Task: estimate the MACE-MPA-0 (machine-learned potential) result for lithium gallium disulfide (I-42d).
Answer: elastic stiffness coefficient c44 35.34 GPa, Hill-averaged Poisson ratio 0.280, polycrystalline P-wave velocity 5.223 km s⁻¹, v_t (polycrystal) 2.888 km s⁻¹ and Debye characteristic temperature from elastic data 349.5 K

When unstrained SrTiO3 (cubic perovskite, Pm-3m) is measured, the highest zone-centre phonon is 546.1 cm⁻¹ (single crystal, 300 K, FTIR reflectivity).
Task: estimate the DFT-PBEsol result for tetragonal strontium titanium trioxide (I4/mcm) (uniaxially strained by -1% along [100]) (remark: without LO-TO splitting).
Answer: highest optical phonon frequency at Γ 824 cm⁻¹

Task: estimate the DFT-r2SCAN result for PbGe (Imm2) (constrained to the SnGe lattice).
Answer: average nearest-neighbor distance 2.528 Å and ⟨d⟩ from the Pb site to its 4 NNs 2.741 Å

As measured, BaSe3 (P-421m) has a volume of 28.15 Å³/atom (diffraction).
Task: estimate the DFT (LDA) result for barium triselenide (C2/m).
Answer: volume 27.9 Å3/atom

Task: estimate the PBEsol+DMFT result for MnCo2Ga3 (P4/mmm) ((110)-plane biaxial strain: -2.4%).
Answer: maximum PM-phase persistent d-shell moment 2.548 Bohr magnetons and max. d-shell μ_inst 2.974 Bohr magnetons

Task: estimate the DFT-r2SCAN result for CsCu2BiCl6 (R-3) (remark: without LO-TO splitting).
Answer: highest optical phonon frequency at Γ 271 cm⁻¹

Task: estimate the DFT-r2SCAN result for BaCaBeSb2 (Cmc21) (P = 1 GPa) (remark: without LO-TO splitting).
Answer: highest optical phonon frequency at Γ 369 cm⁻¹

Task: estimate the DFT-PBEsol result for Ba2InGaO5 (Ima2).
Answer: ΔH_f -2.29 eV atom⁻¹